First-principles data

We ran BLYP on TmNi2B2C (space group I4/mmm) and found that its energy of formation is -0.51 eV per atom.
When ZrMo2 (Fd-3m) is measured, the volume is 18.36 Å³/atom (diffraction). We ran vdW-DF3-opt2 on C15 ZrMo2 (space group Fd-3m) and found that its volume is 18.0 Å³ per atom.
We ran r²SCAN on orthorhombic YFeO3 and found that its spin moment of Fe is 3.80 μB.
As measured, AgBr (Fm-3m) has a zone-centre TO phonon of 81 cm⁻¹ (far-infrared spectroscopy). We ran PBE+D3 on rock-salt AgBr (space group Fm-3m) and found that its TO phonon at Γ is 87.3 cm⁻¹.
In experiments on SrFe12O19 (P63/mmc), the saturation moment per atom is 0.644 μB (magnetoplumbite). When strontium hexaferrite (SrFe12O19) is calculated with HSE06+D3 (remark: D3 may have made this false), the net moment is 0.62 μB per atom.
We ran GGA-PBEsol on La5Si3 (space group I4/mcm) and found that its energy of formation is -0.64 eV per atom.
When Ni2VGa (space group Fm-3m) is calculated with vdW-DF2, the spin moment of Ni is 0.00 μB and the spin moment of V is 0.00 μB.
In the lab, Li (Im-3m) shows a volume of 21.61 Å³/atom (293 K, diffraction). We ran r²SCAN on bcc Li and found that its volume is 21.0 Å³ per atom.
When RbBiGeS4 (space group P21/c) is calculated with r²SCANh, the energy of formation is -0.76 eV per atom.
Experimentally, Os2Si3 (Pbcn) has a = 11.094, b = 8.927, c = 5.551 Å (diffraction, on the paper's own axes). We ran rev-vdW-DF2 on Os2Si3 (space group Pbcn) and found that its lattice constant a is 11.214 Å, its lattice constant b is 9.007 Å and its lattice constant c is 5.614 Å.
In the lab, BeI2 (phase not stated) shows a formation enthalpy of -192.46 kJ/mol. When BeI2 (space group I41/acd) is calculated with PET-MAD (a learned potential that was trained on r²SCAN), at its own relaxed structure and not DFT's, the energy of formation is -0.67 eV per atom.
As measured, Ba6Al4(B6O13)(B6O14)(BO3)2 (P-1) has a volume of 12.44 Å³/atom (290 K, diffraction). We ran GGA-PBEsol on Ba6Al4(B6O13)(B6O14)(BO3)2 (space group P-1) and found that its volume is 12.4 Å³ per atom.
We ran r²SCAN+D4 on MgBr2 (space group P-3m1) and found that its volume is 26.9 Å³ per atom.
When YAg2 (space group I4/mmm) is calculated with BLYP, the volume is 23.0 Å³ per atom.
As measured, PbCrO4 (P21/c) has b = 7.434 Å (290 K, time-of-flight neutron powder diffraction, on the paper's own axes). We ran vdW-DF3-opt2 on PbCrO4 (space group P21/c) and found that its lattice constant a is 6.808 Å, its lattice constant b is 7.441 Å, its lattice constant c is 8.729 Å and its cell angle β is 127.28 degrees.
We ran B3LYP on LiMgVO4 (space group Cmcm) and found that its electronic permittivity is 3.26.
Experiment gives Pb4(BO3)2(SO4) (P21/c) a volume of 14.55 Å³/atom (294 K, diffraction). We ran GGA-PBEsol on Pb4(BO3)2(SO4) (space group P21/c) and found that its volume is 14.6 Å³ per atom.
Experimentally, FePd3 (Pm-3m) has an ordered moment of 3.1 μB (ordered, for Fe) and an ordered moment of 0.34 μB (Cu3Au type, for Pd). We ran r²SCAN0 on L12 FePd3 (space group Pm-3m) and found that its spin moment of Fe is 3.94 μB and its spin moment of Pd is 0.34 μB.
Experimentally, Y3Sc2Al3O12 (Ia-3d) has a = 12.324 Å. We ran vdW-DF2 on Y3Sc2Al3O12 (space group Ia-3d) and found that its lattice constant a is 12.578 Å.
In experiments on CdS (P63mc), the refractive index is 2.5 (greenockite) and the size of the birefringence is 0.014 (single crystal, at 550 nm). When wurtzite CdS (on the r2SCAN+rVV10 structure) is calculated with r²SCAN with spin-orbit coupling, by independent particles and with the shift to HSE06's gap, at long wavelengths, the refractive index is 2.28 and the birefringence is 0.00724.
Measurements on BiTaO4 (Pnna) find a = 5.638, b = 11.773, c = 4.961 Å (diffraction, on the paper's own axes). We ran r²SCAN on BiTaO4 (space group Pnna) and found that its lattice constant a is 5.658 Å, its lattice constant b is 11.807 Å and its lattice constant c is 4.985 Å.
When Zn2MoO4(TeO3) (space group P21) is calculated with PBE0, the computed least direct gap is 5.63 eV.
When rock-salt LaS (space group Fm-3m) is calculated with rVV10, the isotropic shear modulus is 39.0 GPa, the isotropic Young's modulus is 101 GPa, the isotropic Poisson's ratio is 0.292, the elastic constant C11 is 193 GPa, the elastic constant C12 is 24.7 GPa and the elastic constant C13 is 24.7 GPa.
When CsCl-type RhAl is calculated with RPBE, the volume is 13.8 Å³ per atom.